First-principles data

## Rb2AuGaCl6 in Fm-3m
HSEsol results
formation energy from the elements: -1.34 eV/atom

## O₂Se in No. 64
r2SCAN results
volume: 17.2 Å^3/atom
expt.: O2Se (P42/mbc): volume = 14.58 Å³/atom (139 K, diffraction)

## As₂GeNi₃Sc₃ in No. 189
the RPA on formation and cohesion (on PBEsol's orbitals) results
remark: from grey As
compound formation energy from RPA total energies: -0.98 eV/atom

## Ca₂FeO₄ in No. 14, double counting: following, kelvin: 600
PBEsol+DMFT at 600 K results
relative spectral weight of the magnetic ions at the poorer edge of that gap: 36 %